At the SCAN level, Ga3SbTe2 in P-3m1 shows a theoretical band gap of 0.00 eV.

According to HISS, the Mn-In compound MnIn in Pm-3m (remark: not the ground state) has a theoretical band gap of 0.00 eV.

At the DD-RSH-CAM level, Ba4SrN2S2 in C2/m shows a theoretical band gap of 1.84 eV.

At the DFT-HSE06 level, cubic BAs (+1.6% [110] uniaxial strain, lateral dimensions fixed) shows a theoretical band gap of 1.73 eV. When unstrained BAs (cubic (zinc blende), F-43m) is measured, the band gap is 1.82 eV (single crystal, 300 K, UV-visible absorption).